compound  space group  method  result  experiment
Pd2CrTe6  C2/m  r²SCAN+rVV10  sizes of spin moments (with spin-orbit coupling, Cr) 3.04 μB; net spin moment (with spin-orbit coupling) 2.84 μB per formula unit  -
CuZnPu2O8  Cmmm  r2SCAN  effective density of valence states at 300 K 2.4e+20 per cm³; distance to the next valence band of its spin 0.04 eV; distance to the valence top of the other spin 0.41 eV  -
2H-TaS2  -  r²SCAN+rVV10  bulk over shear modulus 1.54; longitudinal sound speed 3.79 km/s; transverse sound speed 2.24 km/s; mean sound speed 2.48 km/s; Debye temperature 274 K; minimum lattice thermal conductivity 0.64 W/(m K)  Debye temperature = 236 K (2H, calorimetric, specific heat)
Ta4MoS8  P63/mmc  r2SCAN  states at Fermi level with spin-orbit coupling 0.10 per eV per atom  -
Y3AgAl3Ge2  P-62m  r2SCAN  shear modulus 48.7 GPa; Young's modulus 123 GPa; Poisson ratio 0.26; density 5.44 g/cm³; hydrostatic bulk modulus 86.4 GPa; universal anisotropy index 0.76  -
BaPd4Ga6  P-6m2  r2SCAN  permittivity at 633 nm (ε1) -14; permittivity at 633 nm (ε2) 16  -
RhCu2Zn4  Cmmm  r2SCAN  volume 14.0 Å³/atom  -
Cs2PtI2Br4  I4/mmm  r²SCAN+rVV10  energy above hull 5 meV/atom; cohesive energy 2.98 eV/atom; density 5.38 g/cm³; formation energy with spin-orbit coupling -1.135 eV/atom  -
Ba2HfAs3  Cmcm  r²SCAN+rVV10  states at the Fermi level per eV per atom of its element (Ba 5d) 0.092; states at the Fermi level per eV per atom of its element (Hf 5d) 0.40; states at the Fermi level per eV per atom of its element (As 4s) 0.006; states at the Fermi level per eV per atom of its element (As 4p) 0.12  -
YRhPtAu  Pmmm  r2SCAN  electrons per atom (filled shells, Y 4d) 2.2; band centre from the Fermi level (filled shells, Y 4d) -3.03 eV; electrons per atom (filled shells, Rh 4d) 8.5; band centre from the Fermi level (filled shells, Rh 4d) -1.64 eV; electrons per atom (filled shells, Pt 5d) 9.0; band centre from the Fermi level (filled shells, Pt 5d) -2.85 eV  -
Ba2AuScO6  R-3m  r2SCAN  electrons per atom (filled shells, Ba 5p) 5.9; band centre from the valence band top (filled shells, Ba 5p) -10.59 eV; electrons per atom (filled shells, Au 5d) 8.1; band centre from the valence band top (filled shells, Au 5d) -5.49 eV; electrons per atom (filled shells, Sc 3d) 1.3; band centre from the valence band top (filled shells, Sc 3d) -2.43 eV  -
Fe3NiPd12  P4/mmm  r2SCAN  site moments (Ni) 1.17 μB  -